* cubic Sr$_2$ZrTiO$_6$ in Fm-3m: vdW-DF atomic volume 13.7 Å³/atom
* tetragonal TlGaSb$_2$ in P-4m2: revPBE atomic volume 35.1 Å³/atom
* PbSnSSe in P4/mmm, +1% uniaxial strain along [110]: GGA-PBE atomic volume 27.7 Å³/atom
* monoclinic Ge$_3$SeTe$_2$ in C2/m: PET-OMat-S (machine-learned potential) atomic volume 25.6 Å³/atom
* orthorhombic ScNbH$_2$ in Pmmm: r2SCAN meta-GGA atomic volume 11.7 Å³/atom
* cubic Mg$_3$Bi in Pm-3m: GGA-PBE atomic volume 24.5 Å³/atom
* Gd3RuRh4 in Cmcm: PBE+U atomic volume 19.2 Å³/atom
* Sr2LaRuO6 in R-3: GGA-PBE atomic volume 15.1 Å³/atom
* monoclinic ordered Ti$_{0.75}$Zr$_{0.25}$O$_2$ in Pm: r2SCAN meta-GGA atomic volume 17.6 Å³/atom
* tausonite (strontium titanium trioxide): PBEsol+U atomic volume 11.9 Å³/atom [measured: volume 11.91 Å³/atom (diffraction)]
* rhombohedral Sn$_2$Pb$_3$Si$_3$ in R3m, ε$_{biax}$ = -2% in the (0001) plane: PET-MAD-S 1.6 (machine-learned potential) atomic volume 30.7 Å³/atom
* aluminium nitride (AlN), ε$_{biax}$ = +1% in the (0001) plane: SevenNet-0 (machine-learned potential) atomic volume 10.8 Å³/atom [measured: unstrained AlN (P63mc): volume 10.43 Å³/atom (diffraction)]
* rhombohedral Pb$_3$Si in R3m: TPSS atomic volume 36.7 Å³/atom
* tetragonal ordered In$_{0.5}$Al$_{0.5}$P in P-4m2, +1% [001] uniaxial strain: GGA-PBEsol atomic volume 22.8 Å³/atom
* HfTaAl3C4 in P-6m2, +1.6% uniaxial strain along [1-100]: SevenNet-l3i5 (machine-learned potential) atomic volume 11.6 Å³/atom
* rhombohedral AuSbSSe in R3m, under an applied pressure of 2 GPa: GGA-PBEsol atomic volume 26.6 Å³/atom
* anatase TiO2 in I41/amd, -1.5% biaxial strain in the (100) plane: GFN1-xTB (tight binding) atomic volume 10.1 Å³/atom [measured: unstrained TiO2 (I41/amd): volume 11.17 Å³/atom (diffraction)]
* rutile tungsten(IV) oxide in P4$_2$/mnm: GGA-PBEsol atomic volume 10.9 Å³/atom [measured: WO2 (P21/c): volume 11.09 Å³/atom (diffraction)]
* In3Al3N2As4 in P3m1: GGA-PBEsol atomic volume 20.8 Å³/atom
* tetragonal Sr$_2$TiNbO$_6$ in P4/mmm, ε$_{biax}$ = -3% in the (001) plane: GGA-PBE atomic volume 12.3 Å³/atom
* beta-niobium subnitride in P-31m: GGA-PBE atomic volume 13.5 Å³/atom
* monoclinic Sn$_2$Ge$_2$SSe$_3$ in Pm, +1.2% [100] uniaxial strain: rev-vdW-DF2 atomic volume 25.0 Å³/atom
* monoclinic lithium zirconium oxide in C2/c, ε$_{biax}$ = -0.5% in the (001) plane: GGA-PBE atomic volume 10.3 Å³/atom
* orthorhombic LiC in Immm: GGA-PBEsol atomic volume 11.4 Å³/atom [measured: volume 11.99 Å³/atom (diffraction)]
* orthorhombic tridymite (silicon(IV) oxide) in C222$_1$: PBE+D3 atomic volume 13.8 Å³/atom [measured: volume 15.08 Å³/atom (diffraction)]
* T′-La2PdO4 in I4/mmm: GGA-PBEsol atomic volume 14.5 Å³/atom [measured: volume 14.82 Å³/atom (diffraction)]
* trigonal Hf$_2$TiS$_6$ in P-3m1: rev-vdW-DF2 atomic volume 20.9 Å³/atom
* monoclinic MnGeS$_2$ in C2/m, ε$_{biax}$ = -0.5% in the (001) plane: MACE-MPA-0 (machine-learned potential) atomic volume 18.9 Å³/atom
* Co2PtSi6 in Immm: GGA-PBEsol atomic volume 13.5 Å³/atom
* monoclinic BiSbTe$_3$ in P2$_1$/m, ε$_{biax}$ = -0.5% in the (001) plane: MACE-MPA-0+D3(BJ) (machine-learned potential) atomic volume 32.7 Å³/atom
* monoclinic Hg$_4$SnGeSe$_8$ in C2, +1.2% [010] uniaxial strain: GGA-PBE atomic volume 29.3 Å³/atom
* trigonal ordered PbGe$_{0.5}$Sn$_{0.5}$ in P3m1: r2SCAN meta-GGA atomic volume 35.1 Å³/atom